Simulation summary

Within a learned potential, Reuss's bound at 300 K, on a structure that the potential relaxed and DFT didn't, La4PdGa6Al6 (Im-3m) is found to have a Reuss bulk modulus at 300 K by a learned potential of 75.0 GPa.
Within a learned potential, Reuss's bound at 300 K, on a structure that the potential relaxed and DFT didn't, Be2GeO4 (R-3) is found to have a Reuss bulk modulus at 300 K by a learned potential of 172.9 GPa.
Within a learned potential, Reuss's bound at 300 K, on a structure that the potential relaxed and DFT didn't, boron nitride (Imm2) is found to have a Reuss bulk modulus at 300 K by a learned potential of 122.3 GPa. As measured, BN (zinc blende, F-43m) has a bulk modulus of 400 GPa (300 K).
Within a learned potential, Reuss's bound at 300 K, on a structure that the potential relaxed and DFT didn't, lanthanum monoselenide (Fm-3m) is found to have a Reuss bulk modulus at 300 K by a learned potential of 78.5 GPa. Experiment gives LaSe (Fm-3m) a bulk modulus of 74 GPa (powder, synchrotron X-ray diffraction in a diamond anvil cell).
Na6MgCl8 (Fm-3m) was studied in a learned potential, Reuss's bound at 300 K, on a structure that the potential relaxed and DFT didn't, where its Reuss bulk modulus at 300 K by a learned potential equals 21.7 GPa.
Within a learned potential, Reuss's bound at 300 K, on a structure that the potential relaxed and DFT didn't, Mo2RuAl4B2 (Pmmn) is found to have a Reuss bulk modulus at 300 K by a learned potential of 194.8 GPa.
Within a learned potential, Reuss's bound at 300 K, on a structure that the potential relaxed and DFT didn't, Sc9W11Ge4Si12 (Pm) is found to have a Reuss bulk modulus at 300 K by a learned potential of 173.9 GPa.